Q: What does rev-vdW-DF2 give for Ge₅S₃Se₇ in P3m1 (remark: doubtful)?
A: The lattice parameter c is 30.07 angstrom.

In experiments on HfN (Fm-3m), the formation enthalpy is -373.6 kJ/mol (298.15 K).
Task: estimate the PBE result for B3 hafnium nitride.
Answer: formation enthalpy -1.40 eV/atom

Q: What does PBE give for a sheet of CuO₂Sn (in-plane uniaxial ε = -1.2%, ⊥ shortest lattice translation)?
A: The in-plane uniaxial stress (+ tensile, − compressive) is -0.679 N/m.

Task: estimate the CHGNet 0.3.0 (machine-learned potential) result for a sheet of HfSSe (remark: without LO-TO splitting).
Answer: highest optical phonon frequency at Γ 271 1/cm

Q: What does PBEsol give for C₆Si₅Sn in P3m1 (under uniaxial strain of +1.5% in the [0001] direction)?
A: The mean strain normal to the load axis is -0.159 %.

Q: What does WC give for O₆PbSrTi₂ in P4mm (under uniaxial strain of +1.5% in the [110] direction)?
A: The V/N is 12.1 Å³/atom.

Q: What does r²SCAN give for Ge₂InSbTe₅ in P3m1?
A: The electronic density of states near the Fermi level (within about 0.4 eV) is 0.238 states/eV per atom.

Task: estimate the PBE result for HgZn in P4/mmm.
Answer: V/N 20.4 Å³/atom

Task: estimate the LAK result for NdO₆PbTaZn in F4̄3m (under an applied pressure of 20 GPa).
Answer: largest on-site spin moment 2.947 μ_B

When CrN (Fm-3m) is measured, the volume is 8.92 Å³/atom (diffraction).
Q: What does PBE give for CrN in I4/mmm?
A: The V/N is 8.8 Å³/atom.

Experiment gives unstrained ZnGa2Se4 (defect chalcopyrite, I-4) a band gap of 2.2 eV (298 K, approximate).
Task: estimate the HSE06@PBE result for defect chalcopyrite ZnGa2Se4 in I-4 (-1% biaxial strain in the (001) plane).
Answer: calculated minimum direct band gap 2.414 eV

Q: What does PBE give for O₆RuSr₂Zr in I4/m (under uniaxial strain of +1% in the [001] direction)?
A: The lattice constant a is 5.689 angstrom, the lattice parameter c is 8.248 angstrom, the mass per unit volume is 5.766 g/cc, the average nearest-neighbor distance is 2.142 angstrom, the shortest bond length from Sr to its first coordination sphere is 2.657 angstrom and the longest center-to-vertex distance in the Sr coordination polyhedron is 3.125 angstrom.

Task: estimate the PET-OMat-S (machine-learned potential) result for CuAu-I-type AsGa₂Sb (-0.8% biaxial strain parallel to (100)) (remark: without LO-TO splitting).
Answer: highest optical phonon frequency at Γ 235 1/cm

Q: What does optB88-vdW give for SnGeBi2Te5 in Cm (+1.2% uniaxial strain along [100])?
A: The calculated E_gap is 0.00 eV.

Measurements on NaF (Fm-3m) find a volume of 12.44 Å³/atom (303 K, diffraction).
Q: What does PBEsol give for B1 sodium fluoride?
A: The V/N is 12.4 Å³/atom.

Task: estimate the WC result for TiZrCu in I4mm (on the lattice of HfZrCu).
Answer: electronic density of states near the Fermi level (within about 0.2 eV) 0.671 states/eV per atom and average band velocity magnitude at EF 3.123 10⁵ m/s